| Formula | Symmetry | Theory | Volume [Å³/atom] | observed |
|---|---|---|---|---|
| LiO₃V | C2/c, no. 15 | DFT (PBE) | 12.3 | - |
| SnGe2P4 | I-4 | r2SCAN meta-GGA | 22.3 | - |
| CrN | P-6m2, no. 187 | r2SCAN meta-GGA | 8.5 | CrN (Fm-3m): volume 8.92 Å³/atom (diffraction) |
| B₄Nb₃Ni | Pmmm, no. 47 | DFT (PBE) | 10.6 | - |
| Li₂N₂Th | P-3m1, no. 164 | HSE06+D3 | 12.3 | Li2N2Th (P-3): volume 13.11 Å³/atom (diffraction) |
| Nd2CrO4 | I4/mmm | r2SCAN meta-GGA | 13.9 | - |
| C₃MnS | C2/m, no. 12 | r2SCAN+rVV10 | 14.8 | - |
| CsHO₆P₂ | P1, no. 1 | r2SCAN meta-GGA | 16.8 | - |